First-principles data

compound, space group, system, theory, remark, result, experimental value
Mg3Se2Te, Cc, "As substituting for Te, 1 in 8", r2SCAN, -, substitution energy E_sub 2.11 eV, -
ruthenium dinitride, Pnnm, "substitutional C impurity at the N site (CN), with 12.5% carbon", PBEsol, -, average DOS within approximately ±0.4 eV of the Fermi level 0.386 states/eV per atom, -
ordered In₀.₂₅Ga₀.₇₅Se₀.₇₅S₀.₂₅, -, "substitutional Si impurity at the Ga site (SiGa) (next to 1 In, 1 S and 2 Se) in a sheet, 1 out of 12", optPBE-vdW, doubtful: it includes the strain energy of another functional's geometry, substitution energy E_sub 1.59 eV, -
ZrBr₂I₂, P1̄, "neutral missing Br atom (VBr), supercell of 30 atoms", vdW-DF2, -, M_tot per cell 1 μ_B; max. atomic spin moment m_s 0.335 μ_B, -
Mg2Cd2S3Se, Cm, "neutral Mg interstitial, 32-atom cell", HSE06, -, computed gap between the highest occupied and lowest unoccupied levels 1.189 eV, -
CaBa₂F₆, Immm, -, PBEsol, -, cell volume per atom 17.2 A^3/atom, -
Ir₅Mo (010), C2/m, slab thickness = 5.8 Å, HSE12+SOC, -, average DOS within approximately ±0.2 eV of the Fermi level 0.690 states/eV per atom, -
Al₅NiCoTi, I4mm, -, HSE12s, -, cell volume per atom 13.4 A^3/atom, -
Pb₅CdS₆, C2/m, -, PET-OMat-S (machine-learned potential), -, isotropic aggregate V_S 1.748 km/s; elastic Debye temperature θ_D 196.6 K, -
SrCa2Au, P4mm, "(110) surface, 5.3 Å film", HSE06, -, average DOS within approximately ±0.2 eV of the Fermi level 0.801 states/eV per atom, -
magnesium cyanamide, P6₃/mmc, "substitutional Au impurity at the Mg site (AuMg), 1 out of 18", r2SCAN, -, M_tot per cell 1 μ_B; max. atomic spin moment m_s 0.425 μ_B, -
Ca₂CdAsBi (010), Cmc2₁, slab thickness = 8.1 Å, HISS, -, computed bandgap energy 1.21 eV, -
Y₂SiSe, P4/mmm, -, r2SCAN, -, average DOS within approximately ±0.4 eV of the Fermi level 0.211 states/eV per atom, -
Ga₅Au₂ (001), C2/c, slab thickness = 9.8 Å, PBEsol, -, surface energy 0.63 J m⁻², -
GaTi₂N MAX phase, -, "substitutional In impurity at the Ga site (InGa), 1 out of 8", r2SCAN, -, average DOS within approximately ±0.4 eV of the Fermi level 0.426 states/eV per atom, -
LaCuO3, Ama2, "(010) surface, 12.7 Å film", r²SCAN+rVV10, -, electron affinity (EA) 3.99 eV, -
TaCr₃Ag₂S₈, P2/m, "neutral H in an interstitial position (Hᵢ), supercell of 28 atoms", PBEsol, not the ground state, M_tot per cell 18.93 μ_B; max. atomic spin moment m_s 2.704 μ_B, -
Y3Rh2AuIn3, P-62m, "Cd substituting for In, 11.1% Cd", HSE06, -, average DOS within approximately ±0.4 eV of the Fermi level 0.520 states/eV per atom, -
CuHfGe₂, P4/nmm, -, PBEsol, -, computed bandgap energy 0.00 eV, "band gap 0 eV (a metal, no gap)"
Rh₄YMgSb₂, R3̄m, -, HSEsol, -, average DOS within approximately ±0.2 eV of the Fermi level 0.394 states/eV per atom, -
CrHfCN, Cm, "Mn substituting for Cr, 1 in 8", HSE06, doubtful, M_tot per cell 0.000 μ_B; max. atomic spin moment m_s 3.374 μ_B, -
AlScCl₆, R3, "two-dimensional crystal, 1-layer", LDA, -, electron affinity (EA) 4.49 eV, -
Al₃Cu₃Ir₂ (112̄0), P3m1, slab thickness = 8.3 Å, r2SCAN, -, work function φ 4.71 eV, -
CrCo7, Fm-3m, "Mo substituting for Cr, 1 in 4", r2SCAN, -, substitution energy E_sub 0.08 eV, -
wurtzite-derived Zn₂PN₃, -, "substitutional Co impurity at the P site (CoP), 1 out of 6", PBEsol, -, substitution energy E_sub 4.70 eV, -
Ni₃La₂P₄, P4̄m2, "substitutional Co impurity at the Ni site (CoNi) (site 3 of 3), 1 out of 12", mBEEF, doubtful: it includes the strain energy of another functional's geometry, substitution energy E_sub 0.63 eV, -
titanite-type CaGe₂O₅, C2/c, "substitutional Se impurity at the Ge site (SeGe) (6-fold site), 1 out of 8", PBEsol+D3, doubtful: it includes the strain energy of another functional's geometry, substitution energy E_sub 4.38 eV, -
ordered CuAl₀.₅In₀.₅S₂, C2, -, HSE06, -, unit-cell parameter a 7.702 Å; b 10.82 Å; c-axis length 5.449 Å; crystal density 4.105 g cm⁻³; average nearest-neighbor distance 2.312 Å; In–neighbour distance averaged over the 4 closest atoms 2.469 Å, -
Sc₃Se₂S₂ (001), C2/m, slab thickness = 6.4 Å, LDA, -, average DOS within approximately ±0.2 eV of the Fermi level 0.420 states/eV per atom, -
Fe₄NbHf₅ (101), P4/mmm, slab thickness = 9.2 Å, PBEsol, "doubtful: the cells may be in different spin or electronic states, so their differences needn't come from the stated change", shortest interatomic distance 2.494 Å, -
TiPtO4, I41md, "(100) surface, 9.7 Å film", r²SCAN+D3(BJ), -, surface energy 1.62 J m⁻², -
TiGe, Cmcm, -, PBEsol+DMFT, -, long-time d-shell moment in the paramagnet (maximum over sites) 0.079 μ_B; largest equal-time local magnetic moment of any d shell 1.644 μ_B; quasiparticle mass enhancement 1.171, -